Computed values

## BrNdS in P2$_{1}$/c, #14
PBE results
volume per atom: 29.2 A^3/atom
experiment: volume = 27.81 Å³/atom (diffraction)

## Cu2ZnTcO6 in P1
r²SCAN results
volume per atom: 14.2 A^3/atom

## AuCa$_{2}$N in Cmcm, #63
r²SCAN results
volume per atom: 19.7 A^3/atom
experiment: volume = 19.89 Å³/atom (diffraction)

## Ag$_{2}$InLi$_{4}$ in P2/m, #10
r2SCAN+rVV10 results
volume per atom: 16.6 A^3/atom